DFT results

stishovite (SiO2) (P42/mnm), (100) surface, 14.7 Å film
functional: LAK
calculated energy band gap: 5.61 eV
expt.: bulk SiO2 (P42/mnm): optical gap 8.75 eV (single crystal, 290 K, optical absorption threshold)